DFT results

compound, symmetry, case, functional, work function [eV], experiment
rock-salt ZrN, Fm-3m, "(110) facet, d_slab = 6.4 Å", AM05, 2.3, ZrN (Fm-3m): work function 3.9 eV
orthorhombic Mn2CuSn, Ama2, "(100) facet, d_slab = 8.6 Å", rev-vdW-DF2, 4.6, -
rock-salt LaSe, Fm-3m, "(110) facet, d_slab = 4.3 Å", PBEsol, 2.6, -
IrCoSi2, P21, "(001) surface, 9.2 Å film", revPBE, 4.4, -
HfZr, P-6m2, "(11-20) surface, 7.9 Å film", PBEsol, 3.2, -
HfTe2, P-3m1, "sheet, 3 layers", vdW-DF-cx, 4.9, -
hexagonal TaN, P63/mmc, "(10-10) facet, d_slab = 10.1 Å", LDA, 4.8, "TaN (phase not stated): work function 4.3 eV (film, approximate, gate metal)"
monoclinic PbSi5, C2/m, "(110) facet, d_slab = 11.6 Å", HSE06, 5.1, -
MgAg2La, -, "(110) thin film, ≈10-Å-thick layer with the outermost La substituted by Ca, indices in the ordered crystal's lattice basis", PBEsol, 2.9, -
LaCu2In, Fm-3m, "(110) surface, 9.6 Å film", PBE+D4, 3.0, -
δ′-Ti2N, -, "(100) facet, d_slab = 8.2 Å", r2SCAN, 3.2, -
CoPdNi, P3m1, "(11-20) surface, 3.9 Å film", PBEsol, 4.7, -
TaMn2Al, Fm-3m, "(110) surface, 8.4 Å film", LDA, 4.6, -
FeSi-type RhSn, -, "(001) facet, d_slab = 10.2 Å", rSCAN, 4.5, -
WC-type MoN, P-6m2, "(11-20) surface, 4.3 Å film", PBEsol, 4.2, MoN (phase not stated): work function 5.33 eV (capacitor top electrode material)
hcp Co, -, "(0001) facet, d_slab = 7.9 Å", PBEsol, 5.1, "work function 5.1 eV (hcp, (0001) face, 300 K, photoemission)"